DFT results

Co₂P (space group Fm-3m, cubic)
functional: r2SCAN+rVV10
V/N: 11.0 Å³/atom
experiment: Co2P (Pnma): volume 10.92 Å³/atom (diffraction)

Bi₄Co₂O₉ (space group P1, triclinic)
functional: r²SCAN
G-modulus: 27 GPa
Young's modulus (Y): 72 GPa

BaIn₂BiSb (space group R-3m, rhombohedral), start: HSE06
functional: G₀W₀@HSE06 with spin-orbit coupling
classification margin from one-shot GW: 0.85 eV
signed inversion gap at the G0W0 level (negative when bands are inverted): -0.93 eV
persistent inversion energy in the single-shot GW approximation: -0.85 eV

Ti₃Se (space group Pm-3n, cubic)
functional: r²SCAN
B0: 109 GPa

Ta₂NiC₂ (space group I4/mmm, tetragonal)
functional: r²SCAN
V/N: 11.3 Å³/atom

Cu₂Co₂Pd₁₂S₇ (space group P-43m, cubic)
functional: r²SCAN
B0: 134 GPa

Sc4Ni2In3Si (space group I4/mmm)
functional: r²SCAN
net magnetization: 0.00 μB/atom

AgReO₄ (space group F-43m, cubic)
functional: r²SCAN
calculated Eg: 3.72 eV

MnInMoO4 (space group Imma)
functional: r2SCAN+U
V/N: 12.9 Å³/atom

MnCoGa (11-20) (space group P-3m1, trigonal)
functional: r²SCAN
surface energy γ: 1.76 J/m²

GeIr2O5 (space group Cmcm)
functional: r²SCAN
V/N: 12.2 Å³/atom

LaCo (space group I4₁/amd, tetragonal)
functional: r²SCAN
G-modulus: 12 GPa
Young's modulus (Y): 32 GPa

RuIrO₅ (space group P-1, triclinic)
functional: r2SCAN+rVV10
ΔHf: -0.93 eV per atom

Li24Zr6O19(O2)5 (space group Cm), start: r²SCAN
functional: derived from DFT (r2SCAN)
starting DFT (r2SCAN) gap for G0W0: 2.95 eV

Y₂InGe₂ (space group P4/mbm, tetragonal)
functional: r²SCAN
ΔHf: -0.81 eV per atom

PdAl₂O₄ (space group P4₂/mcm, tetragonal)
functional: r²SCAN
ΔHf: -2.37 eV per atom

GeSeS₃ (space group Cmcm, orthorhombic)
functional: r2SCAN+rVV10
density ρ: 3.15 g cm⁻³
ΔE vs. competing phases: 83 meV per atom
atomization energy per atom: 3.36 eV per atom

Cs₂Pb₂O₃ (space group I2₁3, cubic)
functional: HSE06
calculated Eg: 2.46 eV

SiCO₄ (space group P-3m1, trigonal)
functional: r2SCAN+rVV10
density ρ: 1.95 g cm⁻³
ΔE vs. competing phases: 38 meV per atom
atomization energy per atom: 6.17 eV per atom

Ag₂Th₂N₂TeSe (space group P4mm, tetragonal)
functional: HSE06
calculated Eg: 1.61 eV

Ho₂CrO₂S₄ (space group P2₁/c, monoclinic)
functional: r2SCAN+rVV10
ΔHf: -2.25 eV per atom

Be₂GaAl₅Si₂N₁₀ (space group P2₁, monoclinic)
functional: r2SCAN with spin-orbit coupling
r2SCAN spin splitting at the conduction band minimum: 0.000 meV
coefficient of the k-linear term in the conduction-band-edge spin splitting calculated with r2SCAN: 0.00 eV Å
Rashba character of the spin texture around the conduction band minimum in r²SCAN: 0.00 %
ΔE_valley (VBM, r2SCAN): 0.000 meV

BaMgMoO₅ (space group P2₁/c, monoclinic)
functional: r²SCAN
net magnetization: 0.00 μB/atom

BiNiO₃ (space group R3, rhombohedral)
functional: HSE06
remark: the magnetic order is undecided
maximum atomic magnetic moment μ_max: 1.64 Bohr magnetons
net magnetization: 0.00 T
energetic preference for ferromagnetism over the lowest-lying alternative ordering: -1 meV per magnetic atom
experiment: BiNiO3 (P-1): ordered moment 1.76 μB (for Ni, 5 K, neutron powder diffraction)

CuMgCoO₃ (space group C2, monoclinic)
functional: r2SCAN+U
maximum atomic magnetic moment μ_max: 2.55 Bohr magnetons
net magnetization: 0.00 T
energetic preference for ferromagnetism over the lowest-lying alternative ordering: -11 meV per magnetic atom

ordered Sn₀.₈Si₀.₂ (space group P3, trigonal)
functional: r²SCAN
density ρ: 5.23 g cm⁻³
total DOS at the Fermi energy: 0.15 per eV per atom

BiMoO₄ (space group P-1, triclinic)
functional: r2SCAN+rVV10
V/N: 12.9 Å³/atom

Ni₂TiSiO₆ (space group R3, rhombohedral)
functional: r2SCAN+U
net magnetization: 0.00 μB/atom

Ac2PtBiSb (space group P-6m2)
functional: r2SCAN+D4
G-modulus: 30 GPa
Young's modulus (Y): 79 GPa

CuSc₂TaN₄ (space group Fmm2, orthorhombic)
functional: r²SCAN
ΔHf: -1.40 eV per atom

Y₉C (space group R-3m, rhombohedral)
functional: r²SCAN
ΔHf: -0.11 eV per atom

SrCoN (space group Cmcm, orthorhombic)
functional: r²SCAN
G-modulus: 39 GPa
Young's modulus (Y): 98 GPa